| compound | symmetry | method | result | experimental value |
|---|---|---|---|---|
| CaSnRuO6 | P-31c | r2SCAN meta-GGA | magnetic moment 0.22 μB per atom | - |
| Sc4ZnGa | P21/m | r2SCAN meta-GGA | nearest neighbours (Sc–Zn) 2.74 Å; nearest neighbours (Sc–Ga) 2.81 Å | - |
| β-Yb2Si2O7 | - | r2SCAN meta-GGA | shear modulus 66.8 GPa; Young's modulus 175 GPa; Poisson ratio 0.31; density 6.14 g/cm³; hydrostatic bulk modulus 154 GPa; universal anisotropy index 1.1 | shear modulus 62 GPa, Young's modulus 195 GPa (beta (type C), ceramic, 300 K, nanoindentation), Poisson's ratio 0.31, density 6.15 g/cm³ (keiviite, monoclinic, thortveitite group), bulk modulus 141 GPa |
| Ru5Rh | Cm | r2SCAN meta-GGA | absorption of a small sphere in water (400 to 700 nm) 5.4 μm²/μm³; absorption of a small sphere in water (700 to 1350 nm) 2.6 μm²/μm³ | - |
| Li3Mg5PbSb3 | R3m | r2SCAN+rVV10 | electrons per atom (filled shells, Pb 6s) 1.7; band centre from the valence band top (filled shells, Pb 6s) -9.13 eV; electrons per atom (filled shells, Pb 6p) 4.7; band centre from the valence band top (filled shells, Pb 6p) -2.14 eV; electrons per atom (filled shells, Sb 5s) 1.7; band centre from the valence band top (filled shells, Sb 5s) -9.70 eV | - |
| Y6Ge2TeS3 | C2/m | r2SCAN meta-GGA | electrons per atom (filled shells, Y 4d) 2.0; electrons per atom (filled shells, Ge 4s) 1.3; band centre from the Fermi level (filled shells, Ge 4s) -8.32 eV; electrons per atom (filled shells, Ge 4p) 3.3; band centre from the Fermi level (filled shells, Ge 4p) -1.86 eV; electrons per atom (filled shells, Te 5s) 1.6 | - |
| Mg3Ag | P63cm | r2SCAN meta-GGA | permittivity at 633 nm (ε1) -24; permittivity at 633 nm (ε2) 25 | - |
| La3Cu2AmO8 | P4mm | r2SCAN+U | calculated band gap with spin-orbit coupling 0.00 eV | - |